Computed values

Crystal  Space group  System  Functional  Remark  Result  experiment
wurtzite ZnTe  -  -  BLYP  -  cell volume per atom 31 A^3/atom  volume 27.59 Å³/atom (diffraction)
WRu3Si4  R3  -  DFT (LDA)  -  heat of formation -0.5 eV atom⁻¹  -
Mg4Si3GeN8  P1  +1.2% uniaxial strain along [010]  DFT-r2SCAN  -  d_max from Si to its first coordination shell 1.774 Å; average lateral strain -0.310 %  -
ordered In0.25Ga0.25Al0.5N  #111  (001) biaxial strain, ε_∥ = +2%, ε_⊥ = 0  vdW-DF  -  strain-induced change in total energy 9.628 meV/atom; average in-plane stress (tensile positive) 5.859 GPa  -
Al3PAs2  #119  -  DFT-PBEsol  doubtful  conduction-band effective mass 0.31 mₑ  -
W7Cr2V3  #71  -  SevenNet-0 (machine-learned potential)  -  bulk modulus 269 GPa  -
ordered CoPSe0.5S0.5  #4  -  DFT-PBEsol  doubtful  directional harmonic mean hole mass ⟨1/m_h*⟩⁻¹ 0.430 mₑ  -
Cs2TiBr5I  I4mm  -  DFT-r2SCAN  -  heat of formation -1.8 eV atom⁻¹  -
AgYOSe  #129  -  DFT (LDA)  -  computed direct band gap 0.889 eV  -
ordered Al0.25Ga0.75N  #215  -  LDA (VWN)  doubtful: it includes the strain energy of another functional's geometry  enthalpy of mixing ΔH_mix from the F-43m end members AlN and GaN 0.835 meV/atom  -
LiRbTeI6  #149  -  PET-MAD-S 1.6 (machine-learned potential)  -  heat of formation -0.9 eV atom⁻¹  -
Ta4Au  I4/m  -1% biaxial strain in the (110) plane  EAM (force field)  without LO-TO splitting  highest-frequency Γ mode without LO–TO splitting 154 1/cm  -
Al2PdIr2FeTi2  #115  (001) biaxial strain, ε_∥ = +2%, ε_⊥ = 0  DFT-r2SCAN  -  average nearest-neighbor distance ⟨d_NN⟩ 2.638 Å; shortest Ti nearest-neighbour distance 2.612 Å; d_max from Ti to its first coordination shell 3.263 Å  -
TlYSSe  #187  under uniaxial strain of -3.6% in the [0001] direction  DFT-PBEsol  -  static dielectric constant ε_0 20  -
ZnAu2Ni  #225  -  r2SCAN+SOC  -  electronic density of states near the Fermi level (within about 0.2 eV) 0.454 states/eV per atom  -
Ba2SrO3  Immm  -  DFT-r2SCAN  -  minimum optical phonon frequency ω_min at the Γ point (imaginary modes negative) 73.49 1/cm; ⟨ε_∞⟩ 3.794; n_avg (long-wavelength limit, mean over directions) 1.948  -
AlGaInP3  #44  -  PET-OMAD-S+D3(BJ) (machine-learned potential)  -  cell volume per atom 21 A^3/atom  -
Fe3Ni2  #71  -  MACE-MPA-0 (machine-learned potential)  -  heat of formation 0.0 eV atom⁻¹  -
GaGeSb  P-3m1  -  PET-OMAD-S (machine-learned potential)  -  bulk modulus 49 GPa  -
SnPbAuI7  P1  -  DFT-r2SCAN  -  lattice parameter along the a axis 4.660 Å; b lattice parameter 7.612 Å; lattice parameter c 12.42 Å; crystallographic density D_x 5.742 g cm⁻³; average nearest-neighbor distance ⟨d_NN⟩ 2.880 Å  -
Cu3MoTi4  #123  -  DFT-HSE06  -  electronic density of states near the Fermi level (within about 0.2 eV) 0.562 states/eV per atom; spin polarization near the Fermi level 1.85 %; highest spin moment of any atom 1.010 μ_B  -
chalcostibite CuSbS2  #62  under uniaxial strain of -1% in the [001] direction  DFT-r2SCAN  -  strain-induced change in total energy 0.352 meV/atom; axial stress under uniaxial loading (tensile positive) -0.545 GPa  -
Ta2Nb2Pt  Cm  +1.2% uniaxial strain along [010]  DFT-r2SCAN  -  cell volume per atom 17 A^3/atom  -
Cu2GaAlO2Se2  C2  -  MACE-MPA-0 (machine-learned potential)  -  cell volume per atom 17 A^3/atom  -
InYAl  P63/mmc  -  DFT-PBEsol  without LO-TO splitting  highest-frequency Γ mode without LO–TO splitting 296 1/cm  -
PbSi4C  Imm2  -1.2% uniaxial strain along [010]  HISS  -  cell volume per atom 19 A^3/atom  -
GaZn2Sc3  #164  under biaxial strain of -1.6% in the (0001) plane  DFT-PBEsol  -  electronic density of states near the Fermi level (within about 0.2 eV) 0.788 states/eV per atom; strain-induced change in total energy 6.420 meV/atom; average in-plane stress (tensile positive) -3.638 GPa  -
AlZr2Mg  #123  -  DFT-r2SCAN  -  resistivity ρ at 300 K 35 μΩ cm  -
SnCoCa  #129  -  DFT-HSE06  -  cell volume per atom 24 A^3/atom  -
InMg2N  #166  -  SevenNet-l3i5 (machine-learned potential)  -  minimum optical phonon frequency ω_min at the Γ point (imaginary modes negative) 47.86 1/cm  -
AlAgGeS4  #82  -  TM  -  conduction-band effective mass 0.68 mₑ  -
CoZnB  #129  -  PET-OMat-S (machine-learned potential)  -  cell volume per atom 10 A^3/atom  -